First-principles data

HoRhBi (space group P$\bar{6}$2m, no. 189)
functional: r²SCAN
bulk modulus B: 109 GPa

Li2GaAlS4 (space group I-4)
functional: HSE
ΔE$_f$: -1.29 eV per atom

SrTa$_4$O$_{11}$ (space group P6$_3$22, no. 182)
functional: r²SCAN
theoretical VBM–CBM gap: 4.05 eV

Bi$_6$O$_8$Se (space group P4/mmm, no. 123)
functional: HSE
theoretical minimum direct band gap: 1.46 eV

defect chalcopyrite ZnAl$_2$Se$_4$
functional: G₀W₀@r2SCAN (with r2SCAN's spin-orbit coupling added)
theoretical E$_g$^dir (G0W0+SOC): 3.85 eV
theoretical difference between the direct and fundamental band gaps (G0W0+SOC): 0.00 eV

SrAgGa$_6$ (space group P4/mmm, no. 123), (101) surface plane
functional: r²SCAN
work function φ: 3.50 eV

CdIn$_2$SnN$_4$ (space group I$\bar{4}$, no. 82)
functional: r2SCAN+rVV10
net magnetic moment μ: 0.00 μB/atom

Ta$_5$AlC$_6$ (space group C2/m, no. 12)
functional: r²SCAN
rigidity modulus: 221 GPa
modulus of elasticity: 538 GPa

InGa$_3$Se$_5$ (space group P1, no. 1)
functional: r²SCAN
rigidity modulus: 14 GPa
modulus of elasticity: 34 GPa

RhCu$_3$H (space group P6$_3$mc, no. 186)
functional: r²SCAN
ρ$_{calc}$: 9.56 g cm⁻³
decomposition energy (negative if stable): 15 meV per atom
cohesive energy E$_c$: 3.89 eV per atom
DOS at the Fermi level: 0.40 per eV per atom

Ti$_3$Al$_7$ (space group C2/m, no. 12), (510) surface plane
functional: r²SCAN
surface formation energy: 1.51 J m⁻²

NbV$_2$Si (space group P4$_2$/mmc, no. 131), (112) surface plane
functional: r²SCAN
surface formation energy: 2.16 J m⁻²

Sr2ZnWO6 (space group P21/c), (011) surface
functional: r²SCAN
remark: perhaps lowered by a distortion
surface formation energy: 1.05 J m⁻²

HgCdZn$_2$Te$_4$ (space group I$\bar{4}$, no. 82)
functional: G0W0 with spin-orbit coupling
theoretical VBM–CBM gap: 1.30 eV

Zn$_2$P$_2$Se$_6$ (space group R$\bar{3}$, no. 148)
functional: HSE
theoretical VBM–CBM gap: 2.24 eV

HgZr4N3 (space group P63/mmc), (10-10) surface
functional: r²SCAN
work function φ: 3.22 eV

AlWO$_4$ (space group C2/m, no. 12)
functional: r²SCAN
electron self-trapping energy: 0.42 eV
electron polaron level depth (E$_{CBM}$ − ε$_{pol}$): 1.08 eV

TlErZnS3 (space group R3m)
functional: r2SCAN+rVV10
bulk modulus B: 61 GPa

Cu$_2$O (space group P2$_1$/m, no. 11)
functional: r2SCAN+U+rVV10
atomic volume: 12.7 A^3/atom
experimental value: Cu2O (Pn-3m): volume 12.96 Å³/atom (diffraction)

Cs3TaS4 (space group Pnma)
functional: G₀W₀@r2SCAN
minimum direct gap from r²SCAN-based G₀W₀: 4.88 eV
offset of the smallest direct gap above the band gap in G0W0 starting from r2SCAN: 0.00 eV

ScNiAl (space group Imma)
functional: r²SCAN
ΔE$_f$: -0.62 eV per atom

La2BiO2 (space group Cmce), (311) surface
functional: r²SCAN
surface formation energy: 0.76 J m⁻²

LuYO$_2$(O$_2$) (space group P2$_1$/m, no. 11), (11$\bar{1}$) surface plane
functional: r2SCAN+rVV10
ionisation potential from a semi-local functional: 5.86 eV
semilocal electron affinity χ = E$_{vac}$ − E$_C$: 1.55 eV

Ge$_3$Te$_2$O$_{12}$ (space group P2$_1$/c, no. 14), (10$\bar{1}$) surface plane
functional: r²SCAN
VBM depth below vacuum: 7.25 eV